First-principles data

lanthanum indium nitride LaIn2N3 (P-3m1, No. 164) / DFT (PBE) / volume: 14.8 Å³/atom
Ru-Pt-Pd-Ni compound RuPtPdNi (Pmmm, No. 47) / DFT-LDA / volume: 13.1 Å³/atom
wurtzite AlSb / PET-OMAD-S (machine-learned potential) / volume: 29.1 Å³/atom [experiment: AlSb (F-43m): volume = 28.86 Å³/atom (diffraction)]
ordered Si0.5Ge0.5C7 (Imm2, No. 44), +1.5% biaxial strain in the (001) plane / GFN1-xTB (tight binding) / volume: 7.2 Å³/atom
ReO3-type WO3, -4.5% uniaxial strain along [001] / DFT (PBEsol) / volume: 13.3 Å³/atom [experiment: unstrained WO3 (P21/c): volume = 13.24 Å³/atom (diffraction)]
Cd6S3SeTe2 (P3m1), +2% biaxial strain in the (11-20) plane / PET-OMat-S (machine-learned potential) / volume: 30.6 Å³/atom
NbMoRuCo (Pmmm), -2.4% biaxial strain in the (001) plane / DFT (PBEsol) / volume: 13.8 Å³/atom
beta-LiAl / revPBE / volume: 16.5 Å³/atom
VCrN2 (Pmm2) / PET-OMat-S (machine-learned potential) / volume: 8.3 Å³/atom
fergusonite YTaO4 (C2/c, No. 15) / DFT (PBEsol) / volume: 12.1 Å³/atom [experiment: YTaO4 (P2/c): volume = 12.21 Å³/atom (diffraction)]
PtPdNi2Si4 (Pm), +2% biaxial strain in the (010) plane / DFT-LDA / volume: 13.2 Å³/atom
C14 TiFe2 / DFT-LDA (remark: doubtful) / volume: 11.5 Å³/atom [experiment: volume = 13.00 Å³/atom (diffraction)]
ordered Ga0.5Al0.5P (P3m1, No. 156), at 5 GPa / DFT-LDA / volume: 18.8 Å³/atom
W-Mo compound W2Mo5 (C2/m, No. 12) / EAM (force field) / volume: 15.8 Å³/atom
Pt-Cu-Al compound PtCu5Al2 (R-3m, No. 166) / PET-OMat-S (machine-learned potential) / volume: 12.9 Å³/atom
B2 LaAg / DFT (PBEsol) / volume: 26.4 Å³/atom [experiment: volume = 26.58 Å³/atom (diffraction)]